Computed values

| Formula | Space group | Case | observed | Theory | Remark | Result |
|---|---|---|---|---|---|---|
| TiZrHf2N4 | No. 65 | - | - | DFT-PBEsol | - | volume 11 Å³ per atom |
| ZnMgO2 | No. 8 | P3m1 site ordering | ZnMgO2 (alloy, P63mc): band gap = 4.5 eV (film) | DFT-r2SCAN | - | theoretical band gap 2.2 eV |
| MoMn | Cmmm | +1% uniaxial strain along [100] | - | PW91 | - | net moment 0.7 μB per atom |
| ScMg | No. 221 | constrained to the MgEr lattice | - | DFT-PBEsol | without LO-TO splitting | top optical phonon 200 cm⁻¹ |
| HgGa2S4 | Ama2 | +2.4% biaxial strain in the (001) plane, other dimensions held | - | DFT-r2SCAN | doubtful | energy relative to the unstrained cell 6.442 meV/atom |
| cadmium silicon arsenide (CdSiAs2) | No. 160 | +2.4% (0001) biaxial strain | - | DFT-PBEsol | - | density of states within about 0.2 eV of the Fermi level 0.267 states/eV per atom; energy relative to the unstrained cell 8.961 meV/atom; mean in-plane stress, positive in tension 2.454 GPa |
| Zr2Hf3C5 | No. 12 | -1.6% strain applied along the [001] axis | - | WC | - | density of states within about 0.2 eV of the Fermi level 0.143 states/eV per atom |
| copper manganese tin selenide (Cu2MnSnSe4) | No. 121 | constrained to the Cu2MnSnS4 lattice | - | DFT-PBE | - | density of states within about 0.2 eV of the Fermi level 0.219 states/eV per atom; spin polarisation near the Fermi level 12.35 %; largest spin moment on one atom 3.810 μB |
| BaFCl | P4/nmm | -1.5% biaxial strain in the (100) plane, other dimensions held | - | DFT-PBEsol | without LO-TO splitting | top optical phonon 293 cm⁻¹ |
| VBC | No. 187 | +1.2% (11-20) biaxial strain | - | DFT (LDA) | - | volume 7 Å³ per atom |
| technetium mononitride (TcN) | No. 194 | - | - | PET-MAD-S 1.6 (machine-learned potential) | - | volume 10 Å³ per atom |
| Ga7BN8 | Pm | - | - | PET-OMAD-S (machine-learned potential) | without LO-TO splitting | top optical phonon 774 cm⁻¹ |
| ReMoS4 | - | two-dimensional (2D) nanosheet | - | rSCAN | - | density of states within about 0.2 eV of the Fermi level 0.532 states/eV per atom |
| CuAu-ordered GaInSb2 | - | - | - | AM05 | without LO-TO splitting | top optical phonon 200 cm⁻¹ |
| Cu3BiPAs2 | P-6m2 | - | - | DFT (LDA) | - | volume 23 Å³ per atom |
| 1T-niobium ditelluride | No. 164 | applied [1-100]–[0001] shear of +1.12% | - | DFT-r2SCAN | - | density of states within about 0.2 eV of the Fermi level 0.606 states/eV per atom; mean Fermi velocity 4.864 10⁵ m/s |